DFT results

PBEsol gives Zr₂MoAu (P4/mmm, tetragonal) a volume of 18.6 Å³ per atom.

rev-vdW-DF2 gives As₂Se₃ (C2/m, monoclinic) (-1% uniaxial strain along [010]) a volume of 23.9 Å³ per atom. In the lab, unstrained As2Se3 (C2/m) shows a volume of 23.13 Å³/atom (diffraction).

PBEsol gives ordered InSn₀.₅Ge₀.₅Se₂ (P2/m, monoclinic) a volume of 24.3 Å³ per atom.

PET-OMAD-S (machine-learned potential) predicts that AlGaNAs (Pmm2, orthorhombic) (Pmm2 order with 22% unlike pairs) has a volume of 16.1 Å³ per atom.

HSE06 predicts that FeRuPt4Ni4 (P4mm) (-0.75% biaxial strain in the (110) plane) (remark: doubtful) has a volume of 13.2 Å³ per atom.

PBEsol predicts that Hf2TaRu (P4/mmm) has a volume of 17.9 Å³ per atom.

PBEsol predicts that V₁₁Co (Immm, orthorhombic) has a volume of 12.6 Å³ per atom.

GFN1-xTB (tight binding) gives ordered Ga₀.₆Al₀.₄As (I4̄m2, tetragonal) (+2% biaxial strain in the (001) plane) a volume of 23.4 Å³ per atom.

GFN1-xTB (tight binding) predicts that CV₂ (P3̄m1, trigonal) (+2% biaxial strain in the (11-20) plane) has a volume of 11.2 Å³ per atom. As measured, unstrained CV2 (Pbcn) has a volume of 10.99 Å³/atom (diffraction).

PET-OMat-S (machine-learned potential) predicts that HfMnRhCu (P-42m) has a volume of 15.5 Å³ per atom.

MACE-MPA-0+D3(BJ) (machine-learned potential) gives CsKInBi (R3m) (at 1 GPa) a volume of 40.6 Å³ per atom.

LDA predicts that RuFe₂AlC (P4/mmm, tetragonal) (spins parallel) (remark: doubtful) has a volume of 10.8 Å³ per atom.

HSE06 gives ordered In₀.₁₂₅Ga₀.₆₂₅Al₀.₂₅As (C2, monoclinic) (at 4.5 GPa) a volume of 22.3 Å³ per atom.

PBEsol gives LuBiSi2O7 (C2) a volume of 13.2 Å³ per atom.

PBEsol predicts that NbGe (Immm, orthorhombic) (-0.75% uniaxial strain along [100]) has a volume of 17.1 Å³ per atom.

MACE-MPA-0 (machine-learned potential) predicts that Ti2PtAl3 (R-3m) has a volume of 15.5 Å³ per atom.

rev-vdW-DF2 gives SnPt2S3Se3 (Cm) a volume of 22.0 Å³ per atom.

r²SCAN gives CdZnSnO₄ (Pmma, orthorhombic) (-1% uniaxial strain along [001]) a volume of 12.9 Å³ per atom.

rev-vdW-DF2 predicts that W₂TiMoS₈ (P3m1, trigonal) (+1.6% biaxial strain in the (0001) plane) has a volume of 18.7 Å³ per atom.

PBEsol gives WRu₄NiAl₂ (R3̄m, rhombohedral) (+2.4% biaxial strain in the (10-10) plane) a volume of 13.7 Å³ per atom.

LDA gives AgGaS₂ (P3m1, trigonal) (-3% uniaxial strain along [11-20]) a volume of 18.2 Å³ per atom. Measurements on unstrained AgGaS2 (I-42d) find a volume of 21.30 Å³/atom (diffraction).

SCAN+rVV10 gives ReW₃S₇Te (P3m1, trigonal) a volume of 18.9 Å³ per atom.

PBEsol predicts that Cd₆STe₅ (P3m1, trigonal) has a volume of 32.6 Å³ per atom.

PBEsol gives ZrCo₂Al (Fm3̄m, cubic) a volume of 13.5 Å³ per atom.

vdW-DF-cx gives InSnSb (F-43m) a volume of 31.3 Å³ per atom.

PET-OMAD-S (machine-learned potential) gives GeSi2O6 (C222) (+0.8% biaxial strain in the (001) plane) a volume of 14.8 Å³ per atom.

PBEsol gives Ti₃NiS₆ (R3̄, rhombohedral) (-0.8% biaxial strain in the (0001) plane) a volume of 15.8 Å³ per atom. In experiments on unstrained Ti3NiS6 (R-3), the volume is 16.95 Å³/atom (diffraction).

r²SCAN predicts that CaNbVO₆ (P1̄, triclinic) (P-1 order with 67% unlike pairs) has a volume of 13.0 Å³ per atom.

MACE-MPA-0 (machine-learned potential) gives CoAu₅ (P4/mmm, tetragonal) a volume of 17.0 Å³ per atom.

PET-OMAD-S (machine-learned potential) predicts that BeHgZn₂S₄ (R3m, rhombohedral) has a volume of 19.2 Å³ per atom.

HSE06 gives BaMoO₄ (I4₁/a, tetragonal) (at 16 GPa) a volume of 14.1 Å³ per atom.

PBEsol predicts that Mn₂Ga₅ (P4/mbm, tetragonal) (-1.5% biaxial strain in the (001) plane) has a volume of 13.8 Å³ per atom. Experiment gives unstrained Mn2Ga5 (P4/mbm) a volume of 15.19 Å³/atom (293 K, diffraction).